Computed values

formula; space group; case; functional; remark; result; lab value
Ge3Cl8; F-43c, No. 219; pressurized to 4 GPa; rVV10; -; hole mass (harmonic mean over directions) 5.611 m_e; -
SrY2S3 (strontium yttrium sulfide); Immm, No. 71; -; hybrid DFT (HSE06); doubtful: it includes the strain energy of another functional's geometry; energy relative to the P-3m1 (form 1) structure 35.53 meV/atom; -
PdPbF6; R-3m; -; hybrid DFT (HSE06); -; calculated band gap 3.43 eV; -
Lu2ScNbO7 (lutetium scandium niobium oxide); Cm, No. 8; -; DFT (r2SCAN); -; "density 5.917 g/cm³; mean distance to the nearest neighbour 1.962 Å; lattice constant a 6.738 Å; lattice constant b 9.325 Å; lattice constant c 5.444 Å; β of the conventional cell 100.3 °"; -
SnGe3Te4; Pmmm; -; DFT-PBEsol; -; "shear modulus (Hill average) 39.52 GPa; Young's modulus (Hill average) 95.00 GPa; Poisson's ratio (Hill average) 0.202; longitudinal speed of sound in a polycrystal 4.028 km/s; transverse speed of sound in a polycrystal 2.462 km/s; elastic Debye temperature 269.9 K"; "Ge0.75Sn0.25Te (alloy, R3m): longitudinal speed of sound = 3 km/s (resonant ultrasound spectroscopy), transverse speed of sound = 1.6 km/s (resonant ultrasound spectroscopy); SnGe3Te4 (alloy, R3m): shear modulus = 16.5 GPa (resonant ultrasound spectroscopy at room temperature), Young's modulus = 42.9 GPa (resonant ultrasound spectroscopy at room temperature), Poisson's ratio = 0.29 (resonant ultrasound spectroscopy at room temperature)"
lead oxalate; C2/c, No. 15; -; rev-vdW-DF2; -; volume 13.3 Å³/atom; -
Ba2Bi2O5 (barium bismuth oxide); Ima2, No. 46; -; SCAN; -; hole mass (harmonic mean over directions) 0.308 m_e; -
La4PSe3; I4/mmm, No. 139; (001) biaxial strain, ε = +0.75%; DFT-PBEsol; -; "density of states within about 0.2 eV of the Fermi level 0.505 states/eV per atom; energy relative to the unstrained cell 1.979 meV/atom; mean in-plane stress, positive in tension 1.504 GPa"; -